Calculated properties

We ran hybrid DFT (HSE06) on P_Te in a sheet of GeTiTe3 (sublattice concentration 1/24) (remark: doubtful: the cells may be in different spin or electronic states, so their differences needn't come from the stated change) and found that its average DOS within approximately ±0.4 eV of the Fermi level is 0.329 states/eV per atom.
When a neutral Rh-on-Ir antisite (site 1 of 2) in MoIr6Rh (P-6m2) (24-atom cell) is calculated with hybrid DFT (HSE06), the average DOS within approximately ±0.4 eV of the Fermi level is 0.792 states/eV per atom.
We ran AM05 on TiHf8 intermetallic (No. 191) and found that its average DOS within approximately ±0.4 eV of the Fermi level is 0.988 states/eV per atom.
When a neutral H interstitial in Si11C3 (Cm) (42-atom cell) is calculated with hybrid DFT (HSE06), the average DOS within approximately ±0.4 eV of the Fermi level is 0.085 states/eV per atom.
When Ag_Pd (4-fold site) in yttrium palladium zinc silicide (Y2Pd3ZnSi4) (No. 115) (sublattice concentration 1/12) is calculated with HISS, the average DOS within approximately ±0.4 eV of the Fermi level is 0.257 states/eV per atom.
When Ta_i (q = 0) in yttrium tantalum niobium silicide (Y2TaNbSi2) (No. 115) (supercell of 24 atoms) is calculated with r²SCAN+D3(BJ)+SOC, the average DOS within approximately ±0.4 eV of the Fermi level is 0.600 states/eV per atom.
When As_O in cadmium oxide (CdO) (No. 225) (sublattice concentration 1/16) is calculated with DFT (r2SCAN), the average DOS within approximately ±0.4 eV of the Fermi level is 0.229 states/eV per atom.
When V_W (q = 0) (site 2 of 2) in tantalum tungsten molybdenum selenide (TaW2MoSe8) (No. 8) (supercell of 24 atoms) is calculated with rev-vdW-DF2, the average DOS within approximately ±0.4 eV of the Fermi level is 0.252 states/eV per atom.
We ran hybrid DFT (HSE06) on V_Co (q = 0) in TaCo4Cu intermetallic (No. 216) (supercell of 24 atoms) (remark: doubtful: the run may have ended in a false, metastable or unconverged electronic or spin state) and found that its average DOS within approximately ±0.4 eV of the Fermi level is 0.386 states/eV per atom, its spin polarization near the Fermi level is -18.78 %, its total magnetic moment per cell is 24.03 Bohr magnetons and its largest atomic spin magnetic moment is 1.977 Bohr magnetons.
We ran r²SCAN+rVV10 on Ni_Pt (next to 3 Co, 3 Cu and 6 Pt) in Co2Pt2Cu3 intermetallic (No. 160) (dopant: Ni, 25%) and found that its average DOS within approximately ±0.4 eV of the Fermi level is 0.671 states/eV per atom, its spin polarization near the Fermi level is -53.05 %, its total magnetic moment per cell is 8.547 Bohr magnetons and its largest atomic spin magnetic moment is 2.066 Bohr magnetons.
We ran DFT (PBEsol) on V_Pd (q = 0) (site 2 of 2) in Pd4GeSe8 (No. 166) (supercell of 26 atoms) and found that its average DOS within approximately ±0.4 eV of the Fermi level is 0.470 states/eV per atom.
When a neutral Pt vacancy (14-fold site) in Pt3NiAl4 (P4/mmm) (32-atom cell) is calculated with r²SCAN-L, the average DOS within approximately ±0.4 eV of the Fermi level is 0.358 states/eV per atom.
When In_Pd (next to 4 Cu, 7 Pd and 3 Ti) in TiPd7Cu4 intermetallic (No. 164) (dopant: In, 3.57%) is calculated with DFT (PBEsol), the average DOS within approximately ±0.4 eV of the Fermi level is 0.637 states/eV per atom.
When Ta substituting for Zr (12-fold site) in Zr6SiSb2 (P31m) (1 in 18) is calculated with DFT (r2SCAN), the average DOS within approximately ±0.4 eV of the Fermi level is 0.665 states/eV per atom.
We ran DFT (PBEsol) on TaV2Ga (P4/mmm) and found that its average DOS within approximately ±0.4 eV of the Fermi level is 0.833 states/eV per atom.
We ran DFT (PBEsol) on Cd_Ag in Ru6CoAg intermetallic (No. 123) (sublattice concentration 1/4) and found that its average DOS within approximately ±0.4 eV of the Fermi level is 1.296 states/eV per atom.
We ran r²SCAN+SOC on Ir_Ni in L12 Ni3Sn (No. 221) (dopant: Ir, 8.33%) and found that its average DOS within approximately ±0.4 eV of the Fermi level is 0.809 states/eV per atom.
When Lu_Sc in Sc2Mn3Al intermetallic (No. 166) (sublattice concentration 1/8) is calculated with r²SCAN+SOC, the average DOS within approximately ±0.4 eV of the Fermi level is 0.847 states/eV per atom.
We ran DFT (PBEsol) on Hg_Ga in TlSe-type InGaSe2 (sublattice concentration 1/8) and found that its average DOS within approximately ±0.4 eV of the Fermi level is 0.211 states/eV per atom.
When cubic TiF3 is calculated with TM, the average DOS within approximately ±0.4 eV of the Fermi level is 0.549 states/eV per atom, the spin polarization near the Fermi level is 98.07 % and the largest atomic spin magnetic moment is 0.914 Bohr magnetons.
When Mn_Cu (next to 6 Co and 6 Cu) in Co3Ag3Cu2 intermetallic (No. 160) (dopant: Mn, 25%) is calculated with r²SCAN+rVV10, the average DOS within approximately ±0.4 eV of the Fermi level is 0.554 states/eV per atom, the spin polarization near the Fermi level is -50.32 %, the total magnetic moment per cell is 14.68 Bohr magnetons and the largest atomic spin magnetic moment is 3.576 Bohr magnetons.
We ran DFT (PBEsol) on Zr_Ti (next to 6 V) in Ti5V7 intermetallic (No. 164) (sublattice concentration 1/15) and found that its average DOS within approximately ±0.4 eV of the Fermi level is 1.742 states/eV per atom.
When Mn3SnC (Pm-3m) is measured, the ordered moment is 2.4 μB (cubic antiperovskite, powder, for Mn, neutron diffraction). When manganese tin carbide (Mn3SnC) (No. 221) is calculated with DFT (r2SCAN), the average DOS within approximately ±0.4 eV of the Fermi level is 0.593 states/eV per atom, the spin polarization near the Fermi level is -27.43 % and the largest atomic spin magnetic moment is 3.418 Bohr magnetons.
When Cr_Ti (11-fold site) in Ti (No. 191) (sublattice concentration 1/36) is calculated with DFT (PBEsol), the average DOS within approximately ±0.4 eV of the Fermi level is 1.207 states/eV per atom.
We ran r²SCAN+SOC on V_Pd (q = 0) in BaMg4Pd intermetallic (No. 51) (supercell of 24 atoms) and found that its average DOS within approximately ±0.4 eV of the Fermi level is 0.583 states/eV per atom.
When a neutral H interstitial in Cu9ZnGa2 (P4/mmm) (48-atom cell) is calculated with SG4, the average DOS within approximately ±0.4 eV of the Fermi level is 0.280 states/eV per atom.
We ran MS-B86bl on Zn_Mg in Ca2Mg3Pd intermetallic (No. 166) (dopant: Zn, 16.7%) and found that its average DOS within approximately ±0.4 eV of the Fermi level is 0.589 states/eV per atom.
When monoclinic V6C5 (No. 12) is calculated with DFT (LDA), the average DOS within approximately ±0.4 eV of the Fermi level is 0.475 states/eV per atom.
We ran DFT (PBEsol) on Cd_Al in Pt2CuAl intermetallic (No. 123) (sublattice concentration 1/8) and found that its average DOS within approximately ±0.4 eV of the Fermi level is 0.239 states/eV per atom.
We ran DFT (PBEsol) on Hf_Ti (6-fold site) in titanium vanadium telluride (Ti3VTe6) (No. 148) (sublattice concentration 1/12) and found that its average DOS within approximately ±0.4 eV of the Fermi level is 0.707 states/eV per atom, its spin polarization near the Fermi level is 11.30 %, its total magnetic moment per cell is 7.036 Bohr magnetons and its largest atomic spin magnetic moment is 1.735 Bohr magnetons.
When Cu_Co in MnCo2Al intermetallic (No. 225) (dopant: Cu, 6.25%) is calculated with DFT (LDA), the average DOS within approximately ±0.4 eV of the Fermi level is 0.690 states/eV per atom, the spin polarization near the Fermi level is 53.28 %, the total magnetic moment per cell is 32.87 Bohr magnetons and the largest atomic spin magnetic moment is 2.582 Bohr magnetons.
We ran DFT (PBEsol) on Zn_Ga in AuGa intermetallic (No. 62) (sublattice concentration 1/16) and found that its average DOS within approximately ±0.4 eV of the Fermi level is 0.255 states/eV per atom.